DFT results

SevenNet-l3i5+D3(BJ) (machine-learned potential) run on tetragonal PbTiO3 (P4mm), +1% biaxial strain in the (001) plane finished: volume = 12.8 Å³/atom [measured: unstrained PbTiO3 (P4mm): volume = 12.68 Å³/atom (298 K, diffraction)]
PET-OMAD-S (machine-learned potential) run on RhAl3 (Pm-3m) finished: volume = 14.2 Å³/atom
DFT (PBEsol) run on bcc Mo, uniaxial [111] strain of +3% finished: volume = 15.5 Å³/atom [measured: unstrained Mo (Im-3m): volume = 15.59 Å³/atom (diffraction)]
PET-OMat-S (machine-learned potential) run on C15 ZrMo2 (Fd-3m) finished: volume = 18.4 Å³/atom [measured: volume = 18.15 Å³/atom (diffraction)]
AM05 run on Zr2Ag (I4/mmm), (001) in-plane biaxial strain of +1.5% finished: volume = 20.8 Å³/atom [measured: unstrained Zr2Ag (I4/mmm): volume = 21.08 Å³/atom (diffraction)]
DFT (PBEsol) run on zinc-blende GaSb, (001) in-plane biaxial strain of -2.4% finished: volume = 27.7 Å³/atom
PBEsol+D3(BJ) run on wurtzite ZnS finished: volume = 18.7 Å³/atom [measured: volume = 19.81 Å³/atom (diffraction)]
PET-OMAD-S (machine-learned potential) run on MgZn2Te3 (P3m1) finished: volume = 29.7 Å³/atom
TPSS run on B2 MgAu (Pm-3m) finished: volume = 17.7 Å³/atom [measured: volume = 17.48 Å³/atom (diffraction)]
DFT (PBEsol) run on Nb3W (Fm-3m) finished: volume = 16.9 Å³/atom
DFT (PBEsol) run on CrB-type NiB, external pressure of 9 GPa finished: volume = 7.6 Å³/atom [measured: NiB (Cmcm) at ambient pressure: volume = 8.02 Å³/atom (diffraction)]
DFT (r2SCAN) run on β-cristobalite SiO2 (I-42d), external pressure of 4 GPa finished: volume = 13.0 Å³/atom [measured: SiO2 (P3221) at ambient pressure: volume = 12.56 Å³/atom (diffraction)]
PET-OMAD-S (machine-learned potential) run on YCo2Si2 (I4/mmm) finished: volume = 14.2 Å³/atom
WC run on zinc-blende CdS (F-43m) finished: volume = 24.7 Å³/atom [measured: volume = 24.81 Å³/atom (diffraction)]
PET-OMAD-S (machine-learned potential) run on ordered Ba0.75Sr0.25F2 (Pm-3m) finished: volume = 18.5 Å³/atom
PBE+D3(BJ) run on rock-salt SrS, (001) in-plane biaxial strain of -1.5% finished: volume = 26.2 Å³/atom [measured: unstrained SrS (Fm-3m): volume = 27.14 Å³/atom (diffraction)]
PET-OMAD-S (machine-learned potential) run on ferroelectric LiNbO3 (R3c) finished: volume = 10.5 Å³/atom [measured: volume = 10.62 Å³/atom (293 K, diffraction)]
DFT (LDA) run on fcc Pd, external pressure of 10 GPa finished: volume = 13.6 Å³/atom [measured: Pd (Fm-3m) at ambient pressure: volume = 14.75 Å³/atom (diffraction)]
optB86b-vdW run on ZnTe (F-43m) finished: volume = 28.7 Å³/atom [measured: volume = 28.08 Å³/atom (diffraction)]
SevenNet-l3i5 (machine-learned potential) run on LiAlSi (F-43m), external pressure of 5 GPa finished: volume = 16.3 Å³/atom [measured: LiAlSi (F-43m) at ambient pressure: volume = 17.38 Å³/atom (diffraction)]
PET-OMAD-S+D3(BJ) (machine-learned potential) run on CaAl2Se4 (I-4) finished: volume = 23.7 Å³/atom
PET-OMAD-S (machine-learned potential) run on LaNi2Si2 (I4/mmm) finished: volume = 15.8 Å³/atom
DFT (r2SCAN) run on BaAu2 (P6/mmm), (10-10) in-plane biaxial strain of -1% finished: volume = 28.1 Å³/atom [measured: unstrained BaAu2 (P6/mmm): volume = 27.44 Å³/atom (diffraction)]
PET-MAD-S 1.6 (machine-learned potential) run on SnSi5 (I-4m2), (001) in-plane biaxial strain of +3% finished: volume = 23.1 Å³/atom
r²SCAN+D3(BJ) run on antifluorite Na2Se (Fm-3m), +1% biaxial strain in the (001) plane finished: volume = 25.7 Å³/atom [measured: unstrained Na2Se (Fm-3m): volume = 26.31 Å³/atom (diffraction)]
DFT (PBEsol) run on NaCl-type BaS, (111) in-plane biaxial strain of -1.5% finished: volume = 31.4 Å³/atom [measured: unstrained BaS (Fm-3m): volume = 32.58 Å³/atom (diffraction)]
GFN1-xTB (tight binding) run on wurtzite SiC, (11-20) in-plane biaxial strain of -0.8% finished: volume = 11.2 Å³/atom [measured: unstrained SiC (P63mc): volume = 10.34 Å³/atom (diffraction)]
rev-vdW-DF2 run on galena (PbS) (Fm-3m) finished: volume = 27.7 Å³/atom [measured: volume = 26.06 Å³/atom (250 K, diffraction)]
PBE+D3(BJ) run on c-BN, (001) in-plane biaxial strain of -4.5% finished: volume = 5.5 Å³/atom [measured: unstrained BN (F-43m): volume = 5.91 Å³/atom (diffraction)]
MACE-MPA-0 (machine-learned potential) run on Ru2RhNi (P3m1) finished: volume = 13.3 Å³/atom
PBE+D3 run on zinc-blende ZnSe (F-43m), -1.6% biaxial strain in the (001) plane finished: volume = 22.4 Å³/atom [measured: unstrained ZnSe (F-43m): volume = 22.76 Å³/atom (diffraction)]
DFT (LDA) run on TiCl2 (Fm-3m) finished: volume = 18.3 Å³/atom